DFT results

Ba2SnTiO6 (space group P4mm), +1.5% shear strain between [001] and [100] / HSE03 / computed band gap Eg: 3.79 eV
MnFe3 (space group P4/mmm), -2% biaxial strain in the (110) plane / LDA / computed band gap Eg: 0.00 eV
LaLuO3 (space group P3m1), -2.4% biaxial strain in the (0001) plane, other dimensions held / LDA / computed band gap Eg: 4.03 eV [experimental value: LaLuO3 (Pnma): optical gap = 5.6 eV (at an unstated temperature, on a single crystal)]
Sn5Ge3O8 (space group Cm) / HSE03 / computed band gap Eg: 1.14 eV
Al4N2PAs (space group Pm) / PBEsol / computed band gap Eg: 0.00 eV
NiRu2 (space group I4/mmm) / WC / computed band gap Eg: 0.00 eV
CaAgCoAs2 (space group I-4m2), -0.5% biaxial strain in the (001) plane / PBE / computed band gap Eg: 0.00 eV
W3O5S4 (space group Amm2) / PBE (remark: doubtful: the gap is so narrow that the bands may be crossed or inverted) / computed band gap Eg: 0.14 eV
TiSiC2 (space group R3m), on the lattice of HfSiC2 / PBE / computed band gap Eg: 1.24 eV
H2CdO2 (space group P-3m1), -1% uniaxial strain along [0001] / GW (G₀W₀@PBE) / computed band gap Eg: 3.25 eV [experimental value: H2CdO2 (P-3m1): band gap = 4.45 eV (nanostructure, 40 nm, optical absorption)]
HgZnSiSe2S2 (space group P-4), +1.5% biaxial strain in the (110) plane / optB86b-vdW / computed band gap Eg: 1.00 eV
cubic perovskite cesium tin bromide / PBE / computed band gap Eg: 0.66 eV